Calculated properties

Y2Ga2AlSi [P-6m2] | DFT (r2SCAN) | atomic volume: 20 A^3/atom
Sb2(AsO4)(PO4) [Pm] | DFT (r2SCAN) | atomic volume: 15 A^3/atom
Rb2CaHf3O8 [R-3m, rhombohedral] | DFT (r2SCAN) | atomic volume: 18 A^3/atom
BaPtBr6 [F-43m] | r2SCAN+rVV10 | atomic volume: 32 A^3/atom
ThHg3 [Fm-3m, cubic] | DFT (r2SCAN) | atomic volume: 25 A^3/atom [expt.: ThHg3 (P63/mmc): volume 23.94 Å³/atom (diffraction)]
SbBr3 [R-3, rhombohedral] | HSE06+D3 | atomic volume: 34 A^3/atom [expt.: SbBr3 (P212121): volume 34.39 Å³/atom (diffraction)]
CeNi2Si [R-3m, rhombohedral] | DFT (r2SCAN) | atomic volume: 16 A^3/atom
In2(CH3)4(B12H12) [C2/m] | r2SCAN+rVV10 | atomic volume: 9 A^3/atom
Ti2W4Tc [Cmmm, orthorhombic] | DFT (r2SCAN) | atomic volume: 16 A^3/atom
NaTl-type LiIn | DFT (r2SCAN) | atomic volume: 20 A^3/atom [expt.: volume 19.53 Å³/atom (diffraction)]
BaYCuAs2 [R3m] | DFT (r2SCAN) | atomic volume: 25 A^3/atom
Cs2O [P-3m1, trigonal] | r2SCAN+rVV10 | atomic volume: 32 A^3/atom [expt.: Cs2O (R-3m): volume 33.10 Å³/atom (diffraction)]
GaSb [I-4m2, tetragonal] | r2SCAN+rVV10 | atomic volume: 23 A^3/atom
LiInS2 [Cmmm, orthorhombic] | DFT (r2SCAN) | atomic volume: 24 A^3/atom [expt.: LiInS2 (Pna21): volume 22.43 Å³/atom (diffraction)]
VNiSb [P6_3/mmc, hexagonal], spin-paired calculation | DFT (r2SCAN) | atomic volume: 15 A^3/atom
SrTa2S4 [Pmm2, orthorhombic] | DFT (r2SCAN) | atomic volume: 21 A^3/atom
CsSrBr3 [Pnma, orthorhombic] | r2SCAN+rVV10 | atomic volume: 40 A^3/atom
Ba2CaMoO6 [Fm-3m, cubic] | DFT (r2SCAN) | atomic volume: 15 A^3/atom [expt.: volume 14.71 Å³/atom (diffraction)]
BiSnTe2 [R-3m, rhombohedral] | r2SCAN+rVV10 | atomic volume: 32 A^3/atom
Re2O5 [Cmmm, orthorhombic] | DFT (r2SCAN) | atomic volume: 13 A^3/atom
LiLaSn [F-43m, cubic] | DFT (r2SCAN) | atomic volume: 33 A^3/atom
VP3 [Pnma, orthorhombic], spin-paired calculation | DFT (r2SCAN) | atomic volume: 16 A^3/atom
KSb2 [C2/m] | r2SCAN+rVV10 | atomic volume: 38 A^3/atom
Nb2Pd [Fmmm, orthorhombic] | DFT (PBEsol) | atomic volume: 16 A^3/atom
ZrTc3Ga2 [P-3m1, trigonal] | DFT (r2SCAN) | atomic volume: 15 A^3/atom
InGeCl3 [R3m, rhombohedral] | r2SCAN+rVV10 | atomic volume: 30 A^3/atom
Si2(OH)3F5 [P1, triclinic] | r2SCAN+rVV10 | atomic volume: 8 A^3/atom
Ca5MgTi6O18 [P3, trigonal] | DFT (r2SCAN) | atomic volume: 11 A^3/atom
Si(CN2)2 [Pn-3m, cubic] | r2SCAN+D4 | atomic volume: 21 A^3/atom
NaAlSi2P4 [I-4, tetragonal] | DFT (r2SCAN) | atomic volume: 21 A^3/atom
LiY2AgS4 [C2/m, monoclinic] | DFT (r2SCAN) | atomic volume: 21 A^3/atom
ReSi2O3(PO4)3 [P-1, triclinic] | r2SCAN+rVV10 | atomic volume: 13 A^3/atom